Experiment gives bulk KI (rocksalt, Fm-3m) a band gap of 6.0 eV. According to HSEsol, the (110) surface of KI (Pm-3m) (6.1 Å film) has a theoretical smallest direct gap of 4.052 eV.
At the DFT (PBE) level, Sc4AlInN6 (scandium aluminum indium nitride) (C2/m) shows a theoretical widest gap near the Fermi level of 0.935 eV and a theoretical gap between filled and empty levels of 0.935 eV.
According to r²SCAN+rVV10, a neutral S interstitial (S_i) in NbSnS2Se2 (P3m1) (supercell size: 24 atoms) has a density of states within about 0.4 eV of the Fermi level of 0.238 states/eV per atom.
According to PBEsol+D3, a neutral vacancy on the K sublattice (V_K) (10-fold site) in K4ZnP2 (potassium zinc phosphide) (R-3m) (28-atom cell, μ_i = μ_i(pure element)) (remark: doubtful: it includes the strain energy of another functional's geometry) has a formation energy of 2.06 eV.
In the lab, the (10-10) surface of ZnO (P63mc) shows an ionisation energy of 7.82 eV ((10-10) face). According to DFT (PBE), zinc oxide(10-10) surface (5.6 Å thick) has an ionization potential of 6.02 eV.
According to rev-vdW-DF2, Se substituting for Te in MoReS3Te (P3m1) (1 in 4) (remark: doubtful: it includes the strain energy of another functional's geometry) has a substitution energy of -0.85 eV.
At the PET-OMat-S (machine-learned potential) level, PdNiGeSi (Pmc21) (remark: without LO-TO splitting) shows a highest zone-center phonon frequency of 336 cm⁻¹.
At the LAK level, V6As5P (P-62m) (remark: doubtful: it includes the strain energy of another functional's geometry) shows a formation energy of -0.46 eV per atom.
At the rVV10 level, TiMoSe2Te2 (P3m1) shows a density of states within about 0.4 eV of the Fermi level of 0.441 states/eV per atom.
At the PET-OMAD-S (machine-learned potential) level, Ta2NbW3C5 (tantalum niobium tungsten carbide) (P1) shows a formation energy of -0.32 eV per atom.
According to DFT (PBEsol), the (100) surface of Sr2HfTiO6 (strontium hafnium titanium oxide) (I4/m) (8.4 Å thick) has an electron affinity of 3.18 eV.
At the DFT (PBE) level, PbSnSTe(11-20) surface (R3m) (6.5 Å thick) shows an electron affinity of 3.82 eV.
According to PET-MAD-S 1.6 (machine-learned potential), InGaAsP(11-20) surface (P3m1) (6.2 Å thick) has a surface energy of 0.65 J/m².
At the DFT (PBE) level, Cd4SSe3(010) surface (Cm) (4.3 Å thick) shows a surface energy of 0.21 J/m².
According to PET-MAD-S 1.6+D3(BJ) (machine-learned potential), HfZrO4 (P21) has a volume of 11.2 Å³ per atom.
According to DFT (r2SCAN), a neutral vacancy on the Si sublattice (V_Si) (site 2 of 7) in W3MoGeSi7 (Pm) (supercell size: 24 atoms) has a density of states within about 0.4 eV of the Fermi level of 0.353 states/eV per atom.